DFT results

When β-Si3N4 in P63/m is calculated with PET-MAD-S 1.6 (machine-learned potential) (remark: without LO-TO splitting), the top optical phonon is 1045 cm-1. Experiment gives it a highest zone-centre phonon of 1047 cm⁻¹ (Raman). When Pd in Fm-3m is calculated with DFT-LDA, the elastic constant C44 is 84.22 GPa, the Poisson's ratio (Hill average) is 0.390, the longitudinal speed of sound in a polycrystal is 4.936 km/s, the transverse speed of sound in a polycrystal is 2.097 km/s and the elastic Debye temperature is 292.1 K. Experimentally, it has a C44 of 71.37 GPa (single crystal, 293 K, ultrasonic), a Poisson's ratio of 0.39 (fcc), a longitudinal speed of sound of 4.68 km/s, a transverse speed of sound of 1900 m/s (fcc) and a Debye temperature of 274 K (fcc). We ran PBE+D3(BJ) on rhombohedral SbCl3 in R-3 and found that its lowest optical phonon at the zone centre (negative if imaginary) is 46.66 cm⁻¹, its mean electronic relative permittivity is 3.537, its long-wavelength refractive index (mean over directions) is 1.881 and its birefringence (extraordinary less ordinary index) is -0.252. When monoclinic CoNiO2 in P2/m ((001)-plane biaxial strain: +2.4%) is calculated with r2SCAN meta-GGA, the net moment is 0.0 μB/atom. When orthorhombic GeS2 in Ibam is calculated with HSE06+D3(BJ), the calculated smallest direct gap is 3.213 eV. When YAgGe in P-62m (-3% uniaxial strain along [11-20]) is calculated with PET-OMat-S (machine-learned potential), the energy relative to the unstrained cell is 6.331 meV/atom and the uniaxial stress, positive in tension is -3.272 GPa. When monoclinic ordered Sn0.5Si0.5O2 in P21 is calculated with DFT (PBEsol) (remark: doubtful), the hole mass (harmonic mean over directions) is 5.234 m_e. We ran r²SCAN+D3(BJ) on 2H-GaSb ([1-100]–[11-20] shear strain: +3.38%) and found that its calculated smallest direct gap is 0.325 eV. In the lab, GaSb (P63mc) shows a band gap of 0.84 eV (nanostructure, monochromated valence EELS onset). We ran DFT (PBE) on beta-Hf (at 2 GPa) and found that its lattice constant a is 3.518 Å, its density is 13.61 g/cm³, its mean distance to the nearest neighbour is 3.047 Å and its mean distance from the Hf site to its 8 nearest neighbours is 3.047 Å. Experimentally, Hf (bcc, Im-3m) at ambient pressure has a density of 12.61 g/cm³ (2273 K). Experimentally, Hf (β, bcc, Im-3m) at ambient pressure has a = 3.61 Å (above 1743 C). We ran PET-OMat-S+D3(BJ) (machine-learned potential) on hexagonal WMoS2Se2 in P-6m2 ((0001)-plane biaxial strain: -3%) (remark: without LO-TO splitting) and found that its top optical phonon is 463 cm-1. When tetragonal ordered W0.75Mo0.25O3 in I4mm (+1% (001) biaxial strain, out-of-plane dimension fixed) is calculated with DFT (PBE), the calculated smallest direct gap is 0.309 eV. When Si8CGe7 in C2 is calculated with DFT (PBEsol) (remark: doubtful: the gap is so narrow that the bands may be inverted), the hole mass (harmonic mean over directions) is 0.202 m_e.